Task: estimate the r2SCAN result for ordered Mg0.5Zn0.5O in P3m1.
Answer: refractive indices for light polarised (across c) 1.905 and refractive indices for light polarised (along c) 1.941

Task: estimate the r2SCAN result for GaZn2AgO4 in I-42m.
Answer: refractive indices for light polarised (across c) 2.230 and refractive indices for light polarised (along c) 2.200

Task: estimate the r2SCAN and r2SCAN+rVV10 result for InAgGeSe4 in I-4.
Answer: refractive indices for light polarised (across c) 2.655 and refractive indices for light polarised (along c) 2.678

Task: estimate the r2SCAN result for AlCdSbTe in R3m.
Answer: refractive indices for light polarised (across c) 2.973 and refractive indices for light polarised (along c) 3.034

Q: What does r2SCAN give for ScGaMoO6 in P42nm?
A: The refractive indices for light polarised (across c) is 2.357 and the refractive indices for light polarised (along c) is 2.435.

Task: estimate the r2SCAN result for SnIn2Se5 in P1.
Answer: refractive indices for light polarised (at θ = 65° from z and φ = 96° from x) 2.334, refractive indices for light polarised (at θ = 32° from z and φ = −124° from x) 2.620 and refractive indices for light polarised (at θ = 72° from z and φ = −3° from x) 2.753

Task: estimate the r2SCAN and r2SCAN+rVV10 result for Al2TeS2 in I41md.
Answer: refractive indices for light polarised (across c) 2.298 and refractive indices for light polarised (along c) 2.247

Task: estimate the r2SCAN result for TiP2S6 in Fdd2.
Answer: refractive indices for light polarised (along a) 2.140, refractive indices for light polarised (along b) 2.390 and refractive indices for light polarised (along c) 2.718

Task: estimate the r2SCAN result for BeAg2SiTe4 in I-4.
Answer: refractive indices for light polarised (across c) 3.022 and refractive indices for light polarised (along c) 2.991

Q: What does r2SCAN give for CuBSe2 in Pna2_1?
A: The refractive indices for light polarised (along a) is 2.947, the refractive indices for light polarised (along b) is 2.882 and the refractive indices for light polarised (along c) is 2.986.

Q: What does r2SCAN give for ZnAs2 in I4122?
A: The refractive indices for light polarised (across c) is 3.721 and the refractive indices for light polarised (along c) is 3.894.

Q: What does r2SCAN give for PbB5O7F3 in Cmc2_1?
A: The refractive indices for light polarised (along a) is 1.678, the refractive indices for light polarised (along b) is 1.543 and the refractive indices for light polarised (along c) is 1.649.

Q: What does r2SCAN give for Zn2NBr in Pna21?
A: The refractive indices for light polarised (along a) is 2.166, the refractive indices for light polarised (along b) is 2.211 and the refractive indices for light polarised (along c) is 2.225.

Task: estimate the r2SCAN result for Cu2SrBaSe2F2 in P4mm.
Answer: refractive indices for light polarised (across c) 2.452 and refractive indices for light polarised (along c) 2.057

Q: What does r2SCAN give for RbBrO3 in R3m?
A: The refractive indices for light polarised (across c) is 1.696 and the refractive indices for light polarised (along c) is 1.564.

Q: What does r2SCAN give for MgZnSnSe4 in I-4?
A: The refractive indices for light polarised (across c) is 2.464 and the refractive indices for light polarised (along c) is 2.560.

Task: estimate the r2SCAN result for TeOF2 in P21.
Answer: refractive indices for light polarised (at θ = 21° from z and φ = 180° from x) 1.776, refractive indices for light polarised (at θ = 69° from z and φ = 0° from x) 1.806 and refractive indices for light polarised (along b) 1.821

Q: What does r2SCAN give for Y2CuAuO4 in P-6m2?
A: The refractive indices for light polarised (across c) is 2.255 and the refractive indices for light polarised (along c) is 2.120.

Task: estimate the r2SCAN result for AlSiP in P3m1.
Answer: refractive indices for light polarised (across c) 2.989 and refractive indices for light polarised (along c) 2.992

Task: estimate the r2SCAN result for ZnCaOS in P6_3mc.
Answer: refractive indices for light polarised (across c) 2.154 and refractive indices for light polarised (along c) 2.009

Task: estimate the r2SCAN result for SnZnSr2O5 in Cmc2_1.
Answer: refractive indices for light polarised (along a) 2.007, refractive indices for light polarised (along b) 1.989 and refractive indices for light polarised (along c) 1.904

Q: What does r2SCAN give for InAs3O9 in Cc?
A: The refractive indices for light polarised (at θ = 18° from z and φ = 0° from x) is 1.719, the refractive indices for light polarised (along b) is 1.743 and the refractive indices for light polarised (at θ = 72° from z and φ = 180° from x) is 1.748.

Task: estimate the r2SCAN result for BaGa4Se7 in Pc.
Answer: refractive indices for light polarised (along b) 2.490, refractive indices for light polarised (at θ = 1° from z and φ = 180° from x) 2.506 and refractive indices for light polarised (along a) 2.570
When it is measured, the refractive index is 2.627 (at 587.5 nm, least principal value, 298 K, prism).

Task: estimate the r2SCAN and r2SCAN+rVV10 result for Bi2MgBa2 in Cmc2_1.
Answer: refractive indices for light polarised (along a) 3.223, refractive indices for light polarised (along b) 3.126 and refractive indices for light polarised (along c) 3.175

Task: estimate the r2SCAN and r2SCAN+rVV10 result for BeHg2Te3 in Cmc2_1.
Answer: refractive indices for light polarised (along a) 3.223, refractive indices for light polarised (along b) 3.233 and refractive indices for light polarised (along c) 3.146

Q: What does r2SCAN and r2SCAN+rVV10 give for BaNaP in P-62m?
A: The refractive indices for light polarised (across c) is 2.696 and the refractive indices for light polarised (along c) is 2.720.

Task: estimate the r2SCAN result for quartz (SiO2) in P3_221.
Answer: refractive indices for light polarised (across c) 1.540 and refractive indices for light polarised (along c) 1.549
In the lab, it shows a refractive index of 1.553 (quartz, single crystal, at 450 nm, in the basal plane) and a refractive index of 1.5438 (α-quartz, at 1000 nm, along c).

Q: What does r2SCAN give for ZnIO4H in Cc?
A: The refractive indices for light polarised (at θ = 22° from z and φ = 180° from x) is 1.781, the refractive indices for light polarised (along b) is 1.827 and the refractive indices for light polarised (at θ = 68° from z and φ = 0° from x) is 1.872.

Q: What does r2SCAN give for Al4MgS7 in Pmn2_1?
A: The refractive indices for light polarised (along a) is 2.061, the refractive indices for light polarised (along b) is 2.009 and the refractive indices for light polarised (along c) is 1.995.

Task: estimate the r2SCAN result for CuCdAlS3 in Cm.
Answer: refractive indices for light polarised (along b) 2.430, refractive indices for light polarised (along a) 2.463 and refractive indices for light polarised (at θ = 0° from z and φ = 180° from x) 2.496

Q: What does r2SCAN give for SrZrGe2O7 in C2?
A: The refractive indices for light polarised (at θ = 26° from z and φ = 180° from x) is 1.833, the refractive indices for light polarised (along b) is 1.849 and the refractive indices for light polarised (at θ = 64° from z and φ = 0° from x) is 1.877.

Q: What does r2SCAN give for PtCaTeO6 in P312?
A: The refractive indices for light polarised (across c) is 2.189 and the refractive indices for light polarised (along c) is 1.777.